- ordered In₀.₅Ga₀.₅N (No. 156), 4 GPa: GGA-PBE lowest ω_opt(Γ) (< 0 if imaginary) 103.5 1/cm
- cubic boron arsenide: DFT-LDA bulk modulus B 143 GPa; vs measured: bulk modulus = 148 GPa (cubic)
- zinc thioaluminate (No. 82): GGA-PBEsol formation enthalpy -1.02 eV atom⁻¹
- TiSSe, free-standing 2D crystal: GGA-PBE mean nearest-neighbour distance 2.461 angstrom, thickness excluding van der Waals radii 3.154 angstrom, cell parameter a 3.474 angstrom, b lattice parameter 6.021 angstrom, mean distance between the titanium site and the 6 closest atoms 2.497 angstrom
- TaNb (P4/nmm), -3% biaxial strain in the (001) plane, other dimensions held: GGA-PBEsol density of states within about 0.2 eV of the Fermi energy 1.356 states/eV per atom
- iron telluride (No. 194): GGA-PBEsol formation enthalpy -0.01 eV atom⁻¹
- WMo₂CrN₄ (tungsten molybdenum chromium nitride) (No. 156), -1.5% strain applied along the [0001] axis: GGA-PBEsol cell parameter a 2.804 angstrom, c-axis length 10.96 angstrom, crystallographic density Dx 10.76 g/cc, mean nearest-neighbour distance 2.094 angstrom, shortest Cr–neighbor distance in the first coordination shell 2.028 angstrom, longest Cr–neighbour distance in the first coordination sphere 2.047 angstrom
- ordered Si₀.₅Ge₀.₅ (No. 194): PW91 (remark: doubtful: it includes the strain energy of another functional's geometry) formation enthalpy 0.37 eV atom⁻¹
- Cu₂WS₂Se₂ (No. 3), +4.5% [010] uniaxial strain, lateral dimensions fixed: B3LYP theoretical energy band gap 2.22 eV
- PNbO₄ (No. 63): r²SCAN+D3(BJ)-ATM formation enthalpy -2.42 eV atom⁻¹
- zinc-blende BP (F-43m), -2.4% biaxial strain in the (110) plane: GGA-PBEsol (remark: without LO-TO splitting) highest-frequency Γ mode without LO–TO splitting 858 1/cm; vs measured: unstrained BP (zinc blende, F-43m): highest zone-centre phonon = 794 cm⁻¹ (300 K, Raman scattering)
- diruthenium phosphide (No. 62), +0.5% (001) biaxial strain: GGA-PBEsol longest Ru–neighbour distance in the first coordination sphere 2.504 angstrom, lattice strain perpendicular to the (001) planes -0.575 %